DFT results

crystal; symmetry; system; functional; remark; result; observed
Be3AlPBi2; P-6m2; at 8 GPa; RPBE; -; density of states within about 0.2 eV of the Fermi level 0.218 states/eV per atom; -
IrCo3; No. 25; -; PBEsol; doubtful; "density of states within about 0.2 eV of the Fermi level 1.049 states/eV per atom; spin polarisation near the Fermi level -17.05 %"; -
gallium antimonide; No. 119; under an applied pressure of 1.5 GPa; PBEsol; -; "density of states within about 0.2 eV of the Fermi level 0.372 states/eV per atom; mean Fermi velocity 12.47 10⁵ m/s"; -
HfMoTiN3; Imm2; -; LDA; -; density of states within about 0.2 eV of the Fermi level 0.402 states/eV per atom; -
RuNbO4; No. 65; -; revPBE; -; "density of states within about 0.2 eV of the Fermi level 0.661 states/eV per atom; spin polarisation near the Fermi level -24.77 %; largest spin moment on one atom 0.291 μB"; -
face-centered cubic gold; -; -; LDA; -; "density of states within about 0.2 eV of the Fermi level 0.281 states/eV per atom; mean Fermi velocity 13.45 10⁵ m/s; shear modulus (Hill average) 25.05 GPa; Young's modulus (Hill average) 72.03 GPa; elastic constant C11 211.7 GPa; elastic constant C12 183.9 GPa"; shear modulus 28.5 GPa (polycrystal, hard drawn), Young's modulus 79 GPa, C11 192.3 GPa (fcc, 300 K), C12 157 GPa (fcc)
InAlPSb; P3m1; on the lattice of GaAlPSb; optB86b-vdW; -; density of states within about 0.2 eV of the Fermi level 0.138 states/eV per atom; -
Pt3PdGeSi3; No. 6; +1% equibiaxial strain in (010); rev-vdW-DF2; -; "density of states within about 0.2 eV of the Fermi level 0.260 states/eV per atom; energy relative to the unstrained cell 2.007 meV/atom; mean in-plane stress, positive in tension 1.967 GPa"; -
Ag2Cu3NiSn2; Amm2; +2% biaxial strain in the (001) plane; LAK; -; density of states within about 0.2 eV of the Fermi level 0.383 states/eV per atom; -
Sr2HfMnO6; No. 123; uniaxial [001] strain of -3%; PBE+U; "not the ground state; doubtful"; "density of states within about 0.2 eV of the Fermi level 0.249 states/eV per atom; spin polarisation near the Fermi level 25.53 %"; -
fluorite-type CoSi2; Fm-3m; -1% biaxial strain in the (111) plane; LDA; -; "density of states within about 0.2 eV of the Fermi level 0.336 states/eV per atom; mean Fermi velocity 7.596 10⁵ m/s; energy relative to the unstrained cell 3.020 meV/atom; mean in-plane stress, positive in tension -3.860 GPa"; -
FeCoPtNi; Pmm2; -; PBE; -; "density of states within about 0.2 eV of the Fermi level 0.992 states/eV per atom; mean Fermi velocity 2.835 10⁵ m/s; spin polarisation near the Fermi level -60.86 %; largest spin moment on one atom 2.754 μB"; -
TiMoSe2S2; No. 187; -; PBE+D3(BJ); -; density of states within about 0.2 eV of the Fermi level 0.209 states/eV per atom; -
CaNi5; No. 191; -; PBEsol; -; "density of states within about 0.2 eV of the Fermi level 1.257 states/eV per atom; spin polarisation near the Fermi level -51.89 %; largest spin moment on one atom 0.512 μB"; -
Sr2TiBiO6; No. 123; with the lattice vectors of Sr2TiNbO6; PBEsol; -; density of states within about 0.2 eV of the Fermi level 0.080 states/eV per atom; -
TaPtSe4; P2/m; at 3 GPa; vdW-DF; -; density of states within about 0.2 eV of the Fermi level 0.590 states/eV per atom; -